First-principles data

Crystal; Symmetry; System; observed; Theory; Remark; Result
WRu2Zn; Fm-3m; -; -; MACE-MPA-0 (machine-learned potential); -; mean atomic volume 14.4 Å3/atom
Hf2TiIrO8; C2/m; biaxially strained by -1.5% in the (001) plane; -; MACE-MPA-0 (machine-learned potential); -; mean atomic volume 11.8 Å3/atom
rock-salt rubidium fluoride; Fm-3m; uniaxially strained by -1% along [001]; unstrained RbF (Fm-3m): band gap 10.3 eV; HSE06@PBE; -; calculated bandgap energy 7.80 eV
C4H3As3; Pc; -; -; r²SCAN+D4; -; effective mass of electrons 2.04 m_0
AuCoO2; P63/mmc; -0.75% uniaxial strain along [0001]; -; DFT-HSE06; -; "calculated direct band gap 2.364 eV; E_strain 0.829 meV per atom; uniaxial normal stress (compression negative) -3.251 GPa"
Ti4CdSb; P-6m2; -; -; SevenNet-l3i5 (machine-learned potential); -; E_form -0.27 eV atom⁻¹
VNi7; P-6m2; same cell size and shape as HfNi7; -; DFT-PBEsol; -; magnetic moment 0.07 μ_B/atom
Cs2HI; P4/mbm; biaxially strained by +0.5% in the (001) plane; -; DFT-r2SCAN; without LO-TO splitting; highest-frequency Γ mode without LO–TO splitting 605 cm^-1
ZrCdAl2; P4/mmm; -; -; DFT-r2SCAN; -; Debye temperature from elastic wave velocities 434.2 K
Y4SeO2; R-3m; biaxially strained by +1% in the (11-20) plane; -; DFT-PBEsol; -; mean atomic volume 19.2 Å3/atom
ordered In2.5Al0.5N2P; P3m1; uniaxially strained by -1% along [11-20]; -; DFT-r2SCAN; -; calculated bandgap energy 0.00 eV
Ga2TeSe4; I4/m; uniaxially strained by +2% along [001]; -; CAM-B3LYP; -; "calculated direct band gap 4.988 eV; E_strain 2.460 meV per atom; uniaxial normal stress (compression negative) 1.512 GPa"
Pb5Hg2Se2Te5; R3m; -; -; MACE-MPA-0 (machine-learned potential); without LO-TO splitting; highest-frequency Γ mode without LO–TO splitting 150 cm^-1
V4W4Sn; Imm2; -; -; DFT-PBEsol; -; density of states within about 0.2 eV of the Fermi energy 0.959 states/eV per atom
C4H10F4GeS2; P21/c; pressurized to 3 GPa; C4H10F4GeS2 (P21/c) at ambient pressure: volume 10.28 Å³/atom (120 K, diffraction); rVV10; -; mean atomic volume 9.0 Å3/atom
BaSr2MgTe4; P2/m; P2/m order with 46% unlike pairs; -; DFT-PBEsol; -; calculated bandgap energy 1.34 eV